DFT results

crystal; symmetry; case; functional; remark; magnetic moment [Bohr magnetons per atom]; measured
Mg2MoInO6; R3; under biaxial strain of +2% in the (0001) plane, other dimensions fixed; HSE; -; 0.10; -
Ti4Mn3Ru; Pmmm; -; r²SCAN; doubtful; 0.34; -
Mn3NP; Cmcm; -; r²SCAN; -; 1.66; -
Pd3CoPtNi7; Pmm2; -; optB86b-vdW; -; 0.66; -
Heusler FeCo2Ga; -; at 6 gigapascals; BEEF-vdW; -; 1.25; FeCo2Ga (Fm-3m) at ambient pressure: saturation moment per atom = 1.26 μB
C4H12Br4FeP; F-43m; at 1 gigapascals; HISS; -; 0.23; -
Mn3Bi; Cmcm; -; MS-PBEl; -; 2.98; -
Fe2CoCuB4; Imm2; -; DFT-LDA; -; 0.20; -
Tl2RuCl2Br4; C2/m; -; N12; -; 0.22; -
GaCoF6; R-3; +0.75% [0001] uniaxial strain; r²SCAN; -; 0.50; -
Mo4MnGaSe8; F-43m; -3% biaxial strain in the (111) plane; BEEF-vdW; -; 0.29; -
PdNi2In; P4/mmm; -; GGA-PBEsol; -; 0.15; -